PtS$_{4}$Se$_{4}$Sn$_{3}$ (space group P1, No. 1), neutral S monovacancy (site 2 of 4), supercell of 24 atoms | HSE06+D3(BJ) | computed max. energy gap near E$_{F}$: 0.419 eV | computed gap between the highest occupied and lowest unoccupied levels: 0.419 eV
Cd$_{2}$O$_{4}$Si (space group Fddd, No. 70), neutral Si monovacancy, supercell of 28 atoms | DFT (r2SCAN) | total spin magnetic moment of the cell: 4 Bohr magnetons | largest atomic spin magnetic moment: 0.904 Bohr magnetons
Heusler InCu2Ce, neutral In monovacancy, 32-atom supercell | hybrid DFT (HSE06) | largest atomic spin magnetic moment: 0.970 Bohr magnetons
CuLaRhZn (space group R3m, No. 160), neutral Cu monovacancy, 32 atoms per supercell, pure elements as reference | PET-OMAD-S (machine-learned potential) | formation energy E$_{f}$: 0.27 eV
Ca$_{2}$O$_{8}$Ru$_{3}$ (space group P1, No. 1), substitutional N impurity at the O site (site 7 of 8), 1 out of 16 | hybrid DFT (HSE06) (remark: doubtful) | computed max. energy gap near E$_{F}$: 1.607 eV | computed gap between the highest occupied and lowest unoccupied levels: 1.607 eV | total spin magnetic moment of the cell: 3 Bohr magnetons | largest atomic spin magnetic moment: 1.507 Bohr magnetons
Sc6RhAs2 (space group P-62m), (10-10) surface, 12.7 Å film | DFT (r2SCAN) | average DOS within approximately ±0.2 eV of the Fermi level: 1.018 states/eV per atom
InSiTe$_{3}$ (space group P$\bar{3}$1m, No. 162), two-dimensional structure, 1-layer-thick film | HSE12s | CBM depth below vacuum: 4.27 eV
CaAl2Si2-type As$_{2}$BaMg$_{2}$(11$\bar{2}$0) surface (space group P$\bar{3}$m1, No. 164), slab thickness = 11.2 Å | hybrid DFT (HSE06) | average nearest-neighbor distance: 2.771 Å | film thickness (nucleus to nucleus): 9.035 Å | minimum atomic pair distance r$_{min}$: 2.601 Å
AsPdY(1 0 0) surface (space group Pnma, No. 62), slab thickness = 3.5 Å | DFT (PBEsol) | computed bandgap energy: 0.00 eV
Ge$_{3}$Si$_{8}$Sn$_{3}$ (space group P1, No. 1), neutral Si monovacancy (site 1 of 8), 42 atoms per supercell, pure elements as reference | PET-MAD-S 1.6 (machine-learned potential) | formation energy E$_{f}$: 3.52 eV
ordered Sn$_{0.5}$Ge$_{0.5}$Bi$_{2}$Te$_{4}$ (space group P2/m, No. 10) | rVV10 | directional harmonic mean hole mass ⟨1/m$_{h}$*⟩⁻¹: 0.102 mₑ | G$_{VRH}$: 21.14 GPa | Young's modulus (Voigt–Reuss–Hill average): 52.74 GPa | Voigt-Reuss-Hill Poisson ratio ν$_{VRH}$: 0.247
GaMg (space group P$\bar{1}$, No. 2), substitutional Cd impurity at the Ga site, 1 out of 16 | DFT-LDA | average DOS within approximately ±0.4 eV of the Fermi level: 0.325 states/eV per atom
BCuHg$_{2}$SSe$_{3}$ (space group P1, No. 1) | hybrid DFT (HSE06) (remark: doubtful: it includes the strain energy of another functional's geometry) | energy relative to the composition-weighted average of CuHg$_{2}$BS$_{4}$ and CuHg$_{2}$BSe$_{4}$ in their I$\bar{4}$ forms: -0.133 meV/atom
HfSiTa, (100) surface slab, roughly 11 angstroms thick, using the ordered phase's crystallographic axes, outermost tantalum atoms replaced by niobium | hybrid DFT (HSE06) | work function Φ: 4.07 eV
CuSr$_{2}$ (space group Pnma, No. 62) | hybrid DFT (HSE06) | average DOS within approximately ±0.4 eV of the Fermi level: 0.668 states/eV per atom
Ni$_{3}$PtSi$_{2}$ (space group P4mm, No. 99), substitutional Ge impurity at the Si site (next to 5 Ni and 4 Pt), 1 out of 8 | optB86b-vdW | average DOS within approximately ±0.4 eV of the Fermi level: 0.256 states/eV per atom
AlCrFe$_{2}$ (space group P4/mmm, No. 123), substitutional W impurity at the Cr site, 1 out of 8 | DFT (r2SCAN) (remark: doubtful: the cells may be in different spin or electronic states, so their differences needn't come from the stated change) | average DOS within approximately ±0.4 eV of the Fermi level: 0.694 states/eV per atom | spin polarization P close to the Fermi level: 32.89 % | total spin magnetic moment of the cell: 8.777 Bohr magnetons | largest atomic spin magnetic moment: 1.399 Bohr magnetons
Co$_{2}$CrTi (space group P4/mmm, No. 123), neutral Co monovacancy, supercell of 32 atoms | DFT (r2SCAN) (remark: doubtful) | average DOS within approximately ±0.4 eV of the Fermi level: 0.487 states/eV per atom | spin polarization P close to the Fermi level: 51.44 % | total spin magnetic moment of the cell: 30.32 Bohr magnetons | largest atomic spin magnetic moment: 2.614 Bohr magnetons
BaIr$_{2}$ (space group P4$_{3}$32, No. 212) | SevenNet-l3i5 (machine-learned potential) | polycrystalline longitudinal elastic wave velocity v$_{l}$: 3.151 km/s | S-wave velocity of the polycrystalline material: 1.181 km/s | Debye temperature Θ$_{D}$ from the average sound velocity: 134.3 K [experimental value: BaIr2 (Fd-3m): Debye temperature = 147 K (polycrystal, calorimetric, T³ term of the low-temperature heat capacity)]
Cu2GeTe3 (space group Cm), C substituting for Ge, 1 in 5 | hybrid DFT (HSE06) (remark: doubtful: it includes the strain energy of another functional's geometry) | substitution energy: 3.90 eV
Sr2Nb2O7 (space group C2/m), neutral O vacancy (2-fold site), 33-atom cell | hybrid DFT (HSE06) | mean radial displacement of the defect's first coordination shell (positive outward): -0.336 Å | largest host-atom relaxation distance: 0.395 Å
CaSb (space group R3m), (11-20) surface, 7.2 Å film | DFT (r2SCAN) | ionization potential (IP): 3.87 eV
CN$_{5}$Nb$_{4}$V$_{2}$ (space group P3m1, No. 156) | hybrid DFT (HSE06) | average DOS within approximately ±0.4 eV of the Fermi level: 0.223 states/eV per atom
MoTa$_{5}$ (space group C2/m, No. 12) | HSE12 | average DOS within approximately ±0.2 eV of the Fermi level: 0.825 states/eV per atom
Au$_{3}$MgPd$_{3}$ (space group P6$_{3}$/m, No. 176) | DFT (r2SCAN) | volume: 16.3 Å^3/atom
ordered MoS$_{1.5}$Se$_{0.5}$ (space group R3m, No. 160), neutral Mo monovacancy (site 4 of 4), 36 atoms per supercell, pure elements as reference | HSE06+D3(BJ) (remark: doubtful: it includes the strain energy of another functional's geometry) | formation energy E$_{f}$: 6.88 eV
C$_{3}$Hf$_{2}$Zr(1 1 0) surface (space group I4/mmm, No. 139), slab thickness = 9.3 Å | optB88-vdW | average DOS within approximately ±0.2 eV of the Fermi level: 0.158 states/eV per atom
KMo$_{3}$Te$_{3}$ (space group P6$_{3}$/m, No. 176) | DFT (r2SCAN) | G$_{VRH}$: 18.62 GPa | Young's modulus (Voigt–Reuss–Hill average): 46.39 GPa | elastic stiffness coefficient c$_{11}$: 34.15 GPa | elastic stiffness coefficient c$_{12}$: 14.62 GPa | elastic stiffness coefficient c$_{13}$: 13.76 GPa | elastic stiffness coefficient c$_{33}$: 180.1 GPa
FrLi2As (space group Pmmn), (010) surface, 7.0 Å film | PET-MAD-S 1.6 (machine-learned potential) | specific surface energy: 0.39 J/m2
ordered RhNiAs$_{0.5}$P$_{0.5}$ (space group P4mm, No. 99), substitutional Cu impurity at the Rh site (next to 1 P), 1 out of 8 | DFT (PBEsol) | average DOS within approximately ±0.4 eV of the Fermi level: 0.389 states/eV per atom
MnRu$_{3}$(1 0 0) surface (space group Pmmn, No. 59), slab thickness = 8.3 Å | TASK (remark: doubtful) | net magnetic moment μ: 0.45 μB per atom
Cu8Al (space group I4/mmm) | r²SCAN+D3(BJ)-ATM | ΔE$_{f}$: -0.08 eV/atom